First-principles data

double perovskite NbScBa2O6 was studied in HSE06+D3, where its volume per atom equals 13.5 Å^3/atom.
CaPtCd (Pnma) was studied in DFT-r2SCAN, where its volume per atom equals 22.1 Å^3/atom.
Within DFT-HSE06, PdCuRb2Cl5 (P4/mmm, No. 123) is found to have a volume per atom of 27.4 Å^3/atom.
BeMgS4 (P2_1, No. 4) was studied in DFT-r2SCAN, where its volume per atom equals 17.1 Å^3/atom.
Within DFT-r2SCAN, LuNaGeS4 (P2_1, No. 4) is found to have a volume per atom of 23.7 Å^3/atom.
Within r2SCAN+rVV10, BaKP (P6_3/mmc, No. 194) is found to have a volume per atom of 30.8 Å^3/atom.
Sn2SbAs (R-3m) was studied in r2SCAN+rVV10, where its volume per atom equals 25.9 Å^3/atom.
PbAu2P2 (Cmcm, No. 63) was studied in r2SCAN+rVV10, where its volume per atom equals 20.8 Å^3/atom. Experiment gives PbAu2P2 (Cmcm) a volume of 20.64 Å³/atom (diffraction).
Within r2SCAN+rVV10, Ba4N7 (P-1) is found to have a volume per atom of 19.7 Å^3/atom.
Within r2SCAN+rVV10, ThCuAgTe3 (Cmcm, No. 63) is found to have a volume per atom of 26.4 Å^3/atom.
Within optB86b-vdW, matlockite lead chlorofluoride is found to have a volume per atom of 20.3 Å^3/atom. Experimentally, PbClF (P4/nmm) has a volume of 20.40 Å³/atom (diffraction).
Within r2SCAN+rVV10, boron sulfide (P2_1/c, No. 14) is found to have a volume per atom of 19.7 Å^3/atom. As measured, it has a volume of 20.04 Å³/atom (diffraction).
AlBeTc3Si4 (Imm2, No. 44) was studied in DFT-r2SCAN, where its volume per atom equals 12.5 Å^3/atom.
NaSnP (R3m) was studied in r2SCAN+rVV10, where its volume per atom equals 25.3 Å^3/atom.
cesium telluride (Pnma, No. 62) was studied in DFT-r2SCAN, where its volume per atom equals 53.2 Å^3/atom.
TmAgS2 (Pmc21) was studied in r2SCAN+rVV10, where its volume per atom equals 25.4 Å^3/atom.
Zr4Rb3Se8 (R3m, No. 160) was studied in r2SCAN+rVV10, where its volume per atom equals 27.9 Å^3/atom.
Hg2AgTe2I (Imm2, No. 44) was studied in r2SCAN+rVV10, where its volume per atom equals 34.8 Å^3/atom.
Nb3NaB8 (P6/mmm, No. 191) was studied in DFT-r2SCAN, where its volume per atom equals 9.3 Å^3/atom.
Within r2SCAN+D4, PtHfSe2S2 (R-3m) is found to have a volume per atom of 22.9 Å^3/atom.
SnInLiO4 (Imma, No. 74) was studied in DFT-HSE06, where its volume per atom equals 12.7 Å^3/atom.
Within DFT-r2SCAN, Lu2ScNiC4 (Immm) is found to have a volume per atom of 12.0 Å^3/atom.
lithium orthogermanate (Cmcm, No. 63) was studied in DFT-r2SCAN, where its volume per atom equals 9.5 Å^3/atom. Experimentally, it has a volume of 9.60 Å³/atom (diffraction).
Within r2SCAN+rVV10, Cr3Tl2RbO12 (P-3, No. 147) is found to have a volume per atom of 15.4 Å^3/atom.
Within r2SCAN+rVV10, Ba2OBr2 (Ibam, No. 72) is found to have a volume per atom of 31.0 Å^3/atom.
CaOHF (P2_1/m, No. 11) was studied in PBE0, where its volume per atom equals 11.5 Å^3/atom.
Within DFT-r2SCAN, CoSc2 (I4/mcm, No. 140) is found to have a volume per atom of 18.7 Å^3/atom. In the lab, it shows a volume of 19.04 Å³/atom (diffraction).
NbAgCl6 (C2, No. 5) was studied in r2SCAN+rVV10, where its volume per atom equals 25.9 Å^3/atom.
PbLi2CsCl5 (P4/mmm, No. 123) was studied in r2SCAN+rVV10, where its volume per atom equals 24.8 Å^3/atom.
SnK2I6 (I4/m, No. 87) was studied in r2SCAN+rVV10, where its volume per atom equals 40.4 Å^3/atom.
TaAlPt2O8 (Imm2, No. 44) was studied in DFT-r2SCAN, where its volume per atom equals 10.6 Å^3/atom.
TaSeF3 (Imm2) was studied in r2SCAN+rVV10, where its volume per atom equals 19.5 Å^3/atom.